Computed values

## Pb2SSe in R-3m
r²SCAN results
remark: doubtful: it includes the strain energy of another functional's geometry
heat of formation: -0.67 eV per atom

## Sr2TiZrO6 in Fm-3m
GGA-PBEsol results
heat of formation: -3.32 eV per atom

## BaSrSbCl in P4/mmm
PET-OMat-S (machine-learned potential) results
heat of formation: -1.62 eV per atom

## R-niobia in C2/m
PBE+D3(BJ) results
heat of formation: -2.68 eV per atom
lab value: Nb2O5 (phase not stated): formation enthalpy -455.2 kcal/mol (298 K, combustion calorimetry)

## InSe in Pnma
MACE-MPA-0 (machine-learned potential) results
heat of formation: -0.42 eV per atom
lab value: InSe (R3m): formation enthalpy -118 kJ/mol (at 298 K)

## TaNbBi2 in Cm
r2SCAN+SOC results
heat of formation: 0.44 eV per atom

## GeSi3C6 in R3m
DFT-LDA results
heat of formation: 0.68 eV per atom

## SnSiO4 in Pmma
GGA-PBE results
heat of formation: -1.95 eV per atom

## PbSrRu2O6 in Imm2
SevenNet-0 (machine-learned potential) results
heat of formation: -1.40 eV per atom

## RuPdSi2 in P21
GGA-PBE results
remark: doubtful: it includes the strain energy of another functional's geometry
heat of formation: -0.54 eV per atom

## IrCu in P4/mmm
GGA-PBE results
heat of formation: 0.27 eV per atom

## ZrTaSi2 in P4/mmm
GGA-PBEsol results
heat of formation: -0.40 eV per atom

## HfSi4Ge5 in I-4m2
GGA-PBEsol results
remark: doubtful: it includes the strain energy of another functional's geometry
heat of formation: 0.18 eV per atom

## Li2NiInF7 in Imma
PBE+U results
heat of formation: -2.76 eV per atom

## Ta2Nb2TiC5 in Cm
PET-OMAD-S (machine-learned potential) results
heat of formation: -0.75 eV per atom

## FeCoPt3Ni3 in P-4m2
revPBE results
heat of formation: -0.13 eV per atom